Simulation summary

Sr-Ca-Ag-Mg compound SrCaAgMg (space group #11); DFT-HSE06; calculated band gap E_g: 0.00 eV
cesium lead bromide CsPbBr3 (space group #167); DFT-HSE06; mean atomic volume: 41.5 Å³/atom; vs measured: CsPbBr3 (Pnma): volume = 39.66 Å³/atom (293 K, diffraction)
Ba2PH (space group #129); PET-OMat-S (machine-learned potential); E_form: -0.76 eV atom⁻¹
CsKMoBr6 (space group F-43m); DFT-PBEsol (remark: without LO-TO splitting); maximum zone-center phonon frequency (no LO-TO splitting): 237 cm⁻¹